r²SCAN gives CoPt3Ge2Si2 (Pm) a volume of 14.8 Å³ per atom.
GGA-PBE predicts that A15 V3As (Pm-3n) has a volume of 13.2 Å³ per atom.
GGA-PBEsol predicts that InGa2P3 (Imm2) (at 8 GPa) has a volume of 19.9 Å³ per atom.
rev-vdW-DF2 gives MoReTe4 (P-6m2, no. 187) a volume of 25.5 Å³ per atom.
GGA-PBE gives 2H-AlCuO2 (P63/mmc) (at 3 GPa) a volume of 10.2 Å³ per atom. When AlCuO2 (P63/mmc) at ambient pressure is measured, the volume is 9.99 Å³/atom (diffraction).
SevenNet-0 (machine-learned potential) gives BaNi2GeAs (C2/m, no. 12) a volume of 20.3 Å³ per atom.
GGA-PBE gives Ba2ZrHfO6 (P4/mmm) (at 8 GPa) a volume of 14.4 Å³ per atom.
r²SCAN gives Sn4PbGeSe6 (C2/m, no. 12) a volume of 26.9 Å³ per atom.
GGA-PBEsol gives K2CdSe2O6 (R-3m, no. 166) (under biaxial strain of -1% in the (0001) plane) a volume of 16.0 Å³ per atom. As measured, unstrained K2CdSe2O6 (R-3m) has a volume of 16.14 Å³/atom (298 K, diffraction).
SevenNet-0 (machine-learned potential) predicts that Hg4S2SeTe (Pmmm) has a volume of 24.6 Å³ per atom.
MACE-MPA-0 (machine-learned potential) gives B2 NiAl (Pm-3m) (+1% biaxial strain in the (001) plane) a volume of 12.1 Å³ per atom. In experiments on unstrained NiAl (Pm-3m), the volume is 11.96 Å³/atom (diffraction).
GGA-PBE predicts that TaNb2WCo8 (R3m) (no spin) has a volume of 12.5 Å³ per atom.
EAM (force field) gives TiTaW2Mo4 (R-3m, no. 166) (under biaxial strain of -1% in the (0001) plane) a volume of 16.1 Å³ per atom.
PET-OMat-S (machine-learned potential) gives VO2 (P21/c) a volume of 9.7 Å³ per atom. In the lab, VO2 (P21/c) shows a volume of 9.84 Å³/atom (diffraction).
GGA-PBEsol predicts that Co (Fm-3m, no. 225) has a volume of 10.4 Å³ per atom. Measurements on Co (Fm-3m) find a volume of 11.13 Å³/atom (diffraction).
rev-vdW-DF2 gives NbMoSe3S (P3m1, no. 156) (under biaxial strain of +3% in the (0001) plane) a volume of 21.8 Å³ per atom.
revPBE predicts that ordered Hf0.2Zr0.8N (I4/m, no. 87) (under biaxial strain of +3.6% in the (100) plane) has a volume of 12.9 Å³ per atom.
GGA-PBE predicts that LaFeSi (P4/nmm, no. 129) (pressure: 15 GPa) has a volume of 17.1 Å³ per atom.
SevenNet-0 (machine-learned potential) predicts that PdNiSi2 (Pmm2, no. 25) (remark: doubtful: it relaxed to a cell whose proportions differ from the given one's by over 8%) has a volume of 13.1 Å³ per atom.
MACE-MPA-0+D3(BJ) (machine-learned potential) gives ordered PbHf0.5Zr0.5O3 (P4/mmm, no. 123) (pressure: 6 GPa) a volume of 13.9 Å³ per atom.
AM05 predicts that C15 CaPd2 (Fd-3m) has a volume of 18.3 Å³ per atom.
GGA-PBEsol gives ordered CuFeP0.5As0.5 (P4mm, no. 99) a volume of 11.7 Å³ per atom.
GGA-PBE predicts that ordered CdS0.25Se0.5Te0.25 (Pm, no. 6) (+0.75% strain applied along the [010] axis) has a volume of 30.4 Å³ per atom.
AM05 predicts that Pt3PdGeSi3 (Pm, no. 6) (under biaxial strain of +0.5% in the (010) plane) has a volume of 15.1 Å³ per atom.
GGA-PBEsol predicts that Co2PtNi (Cmmm) has a volume of 11.8 Å³ per atom.
r²SCAN gives ordered In0.5Al0.5P (P-4m2, no. 115) (under biaxial strain of +1.6% in the (001) plane) a volume of 23.3 Å³ per atom.
GGA-PBE predicts that CuCr2S4 (Fd-3m, no. 227) (initial structure: Fd-3m) has a volume of 17.1 Å³ per atom. In experiments on CuCr2S4 (Fd-3m), the volume is 16.91 Å³/atom (diffraction).
LDA predicts that 1T-TiSe2 has a volume of 20.1 Å³ per atom. In experiments on it, the volume is 21.80 Å³/atom (diffraction).
GGA-PBE predicts that ScVGe4 (F222) (-1% biaxial strain in the (010) plane) has a volume of 16.3 Å³ per atom.
optB88-vdW gives CaCu5-type YCu5 a volume of 14.6 Å³ per atom. As measured, it has a volume of 14.76 Å³/atom (diffraction).
GGA-PBE predicts that ZnSnPAs (Pmm2) has a volume of 24.7 Å³ per atom.
PET-MAD-S 1.6 (machine-learned potential) predicts that LiScS2 (P-6m2, no. 187) has a volume of 20.9 Å³ per atom.